When NaCl-type CaSe ((001) in-plane biaxial strain of +2%) is calculated with r²SCAN+rVV10, the volume is 26.8 Å³/atom.
When rock salt ScN (No. 225) is calculated with PBE, the volume is 11.4 Å³/atom. Experimentally, ScN (Fm-3m) has a volume of 10.94 Å³/atom (diffraction).